Ge7SiSn4 (space group P3m1, trigonal) by PET-OMAD-S (machine-learned potential) → heat of formation 0.06 eV atom⁻¹
NbSe3TeW (space group P3m1, trigonal) by rev-vdW-DF2 → heat of formation -0.58 eV atom⁻¹
rocksalt tantalum carbide (space group Fm-3m, cubic) by PBEsol → volume per atom 11.0 Å3/atom; vs experimental value: volume = 11.04 Å³/atom (diffraction)
AlFe2Mn (space group I4/mmm, tetragonal) by HSEsol → calculated energy band gap 0.00 eV
ordered Mg0.5Zn0.5O (space group R-3m, rhombohedral) by GW (G0W0 from PBEsol) → calculated energy band gap 4.56 eV; vs experimental value: Mg0.5Zn0.5O (alloy): band gap = 4.5 eV (film, metastable solid solution)
AsO3Ru (space group R3m, rhombohedral), -0.8% biaxial strain in the (0001) plane by PBE → calculated energy band gap 0.00 eV
cinnabar-type mercury selenide (space group P3221, trigonal) by PBE+D3 → calculated E_g (direct) 0.646 eV; vs experimental value: HgSe (F-43m): band gap = 0.0 eV (zero-gap material)
CsNiCl3-type cesium cadmium bromide, +2% uniaxial strain along [11-20] by HSE06@PBE → calculated energy band gap 3.96 eV; vs experimental value: unstrained CsCdBr3 (P63/mmc): optical gap = 4.1 eV (experimental value quoted from earlier work)
AlNiTi (space group Amm2, orthorhombic) by PBE → electronic density of states near the Fermi level (within about 0.4 eV) 0.900 states/eV per atom, spin polarization around the Fermi energy 11.60 %, maximum local spin moment 0.725 Bohr magnetons
BeBi2TiO6 (space group P4mm) by LDA → m_h* (harmonic average over directions) 0.576 m0
NiPtTe2 (space group P-3m1, trigonal), -1.5% uniaxial strain along [1-100] by PBE → a 4.126 Å, c lattice constant 5.437 Å, D_calc 10.42 g/cc, avg. NN distance r_NN 2.684 Å, minimum distance from Te to its nearest neighbors 2.672 Å, longest Te–X distance (X = first-shell neighbor) 2.805 Å
Ag7Cu3Pd2Sn4 (space group Pm, monoclinic), -1.2% uniaxial strain along [001] by PBEsol (remark: doubtful) → strain energy 0.893 meV per atom
ordered In0.25Sc0.75N (space group Pmm2, orthorhombic), +3% biaxial strain in the (001) plane, other dimensions held by r²SCAN (remark: doubtful) → m_h* (harmonic average over directions) 0.414 m0
CNbPV (space group R3m, rhombohedral) by PBE → calculated energy band gap 0.00 eV
ordered Hf0.2Zr0.8N (space group R-3m, rhombohedral) by PET-MAD-S 1.6 (machine-learned potential) → heat of formation -1.97 eV atom⁻¹
ordered Zr0.5Ti0.5S3, nanosheet, +3% biaxial strain in its plane by PBE (remark: doubtful) → ionization potential 5.80 eV